Simulation summary

Ti3AuIn2 in P4/mmm
functional: r2SCAN
atomic volume: 18.5 Å³/atom

TaMoPt2 in I4/mmm
functional: r2SCAN
modulus of the Mo atomic spin moment with SO coupling: 0.35 μ_B
net spin moment with SOC: 0.46 μB per formula unit

Ca-Ni-Cu compound CaNi2Cu3 in P6/mmm, hexagonal
functional: r2SCAN
mean net atomic charge of Ca from Bader analysis: 1.37 e
mean net atomic charge of Ni from Bader analysis: -0.33 e
mean net atomic charge of Cu from Bader analysis: -0.24 e

Sc4Ti2Ge3C3 in C2/c, monoclinic
functional: r2SCAN
atomic volume: 15.4 Å³/atom

Sc-Ni-Al compound Sc3Ni2Al7 in R-3m, rhombohedral
functional: r2SCAN
formation energy from the elements: -0.57 eV/atom

silver tin selenide AgSn4Se5 in I4/m, tetragonal
functional: r2SCAN+rVV10
incompressibility: 60 GPa

Bi6O7Cl3F in Pnma, orthorhombic
functional: r2SCAN
atomic volume: 17.8 Å³/atom
observed: volume = 17.76 Å³/atom (diffraction)

corundum-type Mg4Nb2O9
functional: r2SCAN + SOC
spin-orbit-induced spin splitting in the valence band: 0.00 meV
valence-band spin-splitting coefficient α: 0.00 eV Å
conduction-band spin splitting Δ_c: 0.00 meV
spin-splitting strength α in the conduction band: 0.00 eV Å

Ag2CrS2F in P-3m1, trigonal
functional: r2SCAN
spacing between the uppermost valence band and the next one of like spin: 0.00 eV

ordered Sc2Te2.5S0.5 in C2/m, monoclinic
functional: r2SCAN+rVV10
total solar absorptance of an opaque surface: 63 %
T_vis of a 10 nm film: 36 %
width of the hyperbolic frequency range: 0.13 eV
⟨ε_2^inter⟩ (800–2500 nm): 3.8

Sr-Au-Al compound SrAuAl4 in Cmcm, orthorhombic
functional: r2SCAN
modulus of elasticity in shear: 48.9 GPa
Young's modulus E: 120 GPa
Poisson's ratio σ: 0.22
volumetric mass density: 5.36 g/cm^3
modulus of hydrostatic compression: 72.0 GPa
universal anisotropic index: 0.30

La-Cu-Zn compound LaCu4Zn8 in I4/mmm, tetragonal
functional: r2SCAN
real part of the relative permittivity at 633 nm: -9.7
ε_2 at 633 nm: 23

SrZnGe2O6 in C2/c, monoclinic
functional: r2SCAN
rate of change of the band gap with pressure: 23.6 meV/GPa
calculated dE_g/d ln V: -1.49 eV
modulus of hydrostatic compression: 63.4 GPa

scandium magnesium zirconium carbide ScMgZr2C in P4/mmm, tetragonal
functional: r2SCAN
modulus of elasticity in shear: 85.7 GPa
Young's modulus E: 205 GPa
Poisson's ratio σ: 0.19
volumetric mass density: 4.51 g/cm^3
modulus of hydrostatic compression: 111 GPa
universal anisotropic index: 0.07

Sr2Mg3Bi4 in Cmce
functional: HSE06
calculated VBM–CBM gap: 0.00 eV

Zr2NbGe in P4/mmm
functional: r2SCAN
mean net atomic charge of Zr from Bader analysis: 0.98 e
mean net atomic charge of Nb from Bader analysis: -0.50 e
mean net atomic charge of Ge from Bader analysis: -1.45 e